DFT results

[GGA-PBEsol] Mg5Zn2O7 (No. 71): harmonic mean of the directional hole effective masses = 1.561 m₀
[r²SCAN] W3Mo5N8 (C2/m), -1% uniaxial strain along [001] (remark: doubtful: the cell may not be fully relaxed): unit cell dimension a = 12.45 Å, lattice parameter b = 2.846 Å, density = 11.92 g/cm3, average distance from each atom to its closest neighbor = 2.159 Å, min. W–1NN distance = 2.155 Å, distance from W to its farthest first-shell neighbor = 2.180 Å
[GGA-PBE] Ba2ZrHfO6 (No. 123), in the Pb2ZrHfO6 lattice: calculated band gap Eg = 3.32 eV
[GGA-PBEsol] ordered Sn0.5Si0.5O2 (No. 5): volume per atom = 18.1 A^3/atom
[rev-vdW-DF2] AlBN2 (Pmm2), at 1.5 GPa: calculated direct band gap = 2.420 eV
[HSE] Ba2CaTi3O9 (No. 164): calculated direct band gap = 3.450 eV
[r²SCAN] WMoS2Se2 (No. 6), -0.5% isotropic strain within the (001) plane: calculated direct band gap = 1.288 eV [measured: WMoS2Se2 (alloy, P63/mmc): optical gap 1.74 eV (nanostructure, UV-Vis absorbance)]
[PET-OMat-S (machine-learned potential)] ScNbO4 (scandium niobate) (No. 115), at p = 3 GPa: wavenumber of the lowest-lying optical phonon at the Brillouin zone centre (negative if imaginary) = -126.2 cm^-1
[rev-vdW-DF2] B6N5P (No. 189), at p = 3 GPa: unit cell dimension a = 4.556 Å, length of lattice vector c = 6.227 Å, density = 2.461 g/cm3, average distance from each atom to its closest neighbor = 1.493 Å, min. N–1NN distance = 1.419 Å, distance from N to its farthest first-shell neighbor = 1.521 Å
[GGA-PBE] V2NbMoO8 (No. 65), -2% isotropic strain within the (100) plane: average DOS within approximately ±0.4 eV of the Fermi level = 0.477 states/eV per atom, spin polarization P close to the Fermi level = 46.12 %, maximum local spin moment = 1.313 Bohr magnetons, strain energy = 15.21 meV per atom, avg. in-plane stress (+ = tension) = -11.59 GPa
[GGA-PBEsol] SnTiMoSe6 (No. 8) (remark: doubtful): average DOS within approximately ±0.2 eV of the Fermi level = 0.443 states/eV per atom
[HSE06@PBE] 3C-silicon carbide, uniaxial ε_[110] = +3%, ε⊥ = 0: calculated band gap Eg = 2.10 eV [measured: unstrained SiC (β (cubic, diamond-type), F-43m): band gap 2.2 eV]
[MACE-MPA-0 (machine-learned potential)] WMoN2 (Cc) (remark: doubtful; without LO-TO splitting): top zone-centre optical mode = 660 cm^-1
[HSE] BiSbSe2Te (No. 160), ε_biax = +1.5% in the (0001) plane, all other strains zero: calculated direct band gap = 0.708 eV [measured: unstrained BiSbSe2Te (alloy, R-3m): band gap 0.16 eV (300 K, onset of infrared transmittance)]
[r²SCAN] TiHf2Si6 (C222) (remark: doubtful: it includes the strain energy of another functional's geometry): formation energy = -0.45 eV atom⁻¹
[MACE-MPA-0 (machine-learned potential)] ordered Mg0.2Cd0.8S (No. 160): formation energy = -0.80 eV atom⁻¹
[WC] LiFe6Ga4 (No. 166), -4.5% isotropic strain within the (0001) plane: average DOS within approximately ±0.4 eV of the Fermi level = 0.558 states/eV per atom, spin polarization P close to the Fermi level = -22.81 %, maximum local spin moment = 1.907 Bohr magnetons
[rigid-ion Morse (force field)] Zr3TiO8 (I-42m), +2% biaxial strain in the (110) plane: strain energy = 8.222 meV per atom, avg. in-plane stress (+ = tension) = 5.528 GPa
[GGA-PBEsol] TiSi (titanium monosilicide) (No. 65), ε_biax = +2.25% in the (001) plane, all other strains zero: average DOS within approximately ±0.2 eV of the Fermi level = 0.575 states/eV per atom, strain energy = 13.15 meV per atom, avg. in-plane stress (+ = tension) = 6.210 GPa
[HSE06@PBE] Ag2CO3 (silver carbonate) (No. 12): calculated direct band gap = 2.001 eV
[PBE+D3(BJ)] ordered In0.25Ga0.75S (No. 156): harmonic mean of the directional hole effective masses = 0.369 m₀, isotropic shear modulus μ (Hill approximation) = 20.66 GPa, Young's modulus E in the Hill approximation = 51.22 GPa, elastic stiffness c11 = 99.46 GPa, elastic stiffness c12 = 28.16 GPa
[MACE-MPA-0 (machine-learned potential)] Hf3SiO8 (No. 12), +1% isotropic strain within the (010) plane: strain energy = 2.334 meV per atom, avg. in-plane stress (+ = tension) = 3.235 GPa
[HSE06@PBE] SnC (tin carbide) (No. 186), under uniaxial strain of -1.6% in the [1-100] direction: calculated direct band gap = 1.656 eV
[GGA-PBE] MnP-type cobalt arsenide, ε_biax = +3% in the (001) plane, all other strains zero: average distance from each atom to its closest neighbor = 2.341 Å, min. As–1NN distance = 2.341 Å, distance from As to its farthest first-shell neighbor = 2.533 Å